Simulation summary

With r2SCAN meta-GGA, we obtain for rhombohedral Ni3In2Se2 [R-3m] a formation energy of -0.4 eV per atom. Experiment gives CeSiO4 (I41/amd) a formation enthalpy of -1972 kJ/mol, or -3.406 eV/atom (powder, 298 K, oxide melt solution calorimetry). With r²SCAN+U, we obtain for stetindite (CeSiO4) a formation energy of -3.4 eV per atom. With HSEsol, we obtain for BaSrI4 [Pca21] a formation energy of -1.9 eV per atom. Calculations on trigonal Be2BC [P-3m1] with r2SCAN meta-GGA yield a formation energy of 0.1 eV per atom. Calculations on tetragonal Sr2CdN2 [I4/mmm] (spin-unpolarized) with r2SCAN meta-GGA yield a formation energy of -0.5 eV per atom. Calculations on Ba2Pt3Si5 [Ibam] with DFT (PBE) yield a formation energy of -0.7 eV per atom. When SrHfO3 (monoclinic) is measured, the formation enthalpy is -1783.6 kJ/mol (298 K). Calculations on rhombohedral SrHfO3 [R-3c] with r2SCAN meta-GGA yield a formation energy of -3.6 eV per atom. Experiment gives Fe2Si2O6 (ferrosilite, Pbca) a formation enthalpy of -2390.4 kJ/mol, or -2.4775 eV/atom (298 K). Calculations on FeSiO3 [P-1] with r²SCAN+U yield a formation energy of -2.4 eV per atom. With r2SCAN meta-GGA, we obtain for monoclinic BaCaCu [P2_1/m] a formation energy of 0.0 eV per atom. With r2SCAN meta-GGA, we obtain for triclinic K2Sr2W3O12 [P1] a formation energy of -2.6 eV per atom. With DFT (PBE), we obtain for rhombohedral Ni6As [R-3] a formation energy of -0.1 eV per atom. With r2SCAN meta-GGA, we obtain for rhombohedral SrMg4Se5 [R-3m] a formation energy of -1.6 eV per atom. In experiments on FeCl3 (R-3), the formation enthalpy is -399.49 kJ/mol, or -1.0351 eV/atom (298.15 K). Calculations on monoclinic FeCl3 [C2/m] with r²SCAN+rVV10 yield a formation energy of -1.1 eV per atom. With r2SCAN meta-GGA, we obtain for cubic Lu3MgN [Pm-3m] a formation energy of -0.8 eV per atom. Calculations on rhombohedral HoScS3 [R32] with DFT (PBEsol) yield a formation energy of -2.0 eV per atom. With r2SCAN meta-GGA, we obtain for CoFeSe4 [P21/c] a formation energy of -0.3 eV per atom.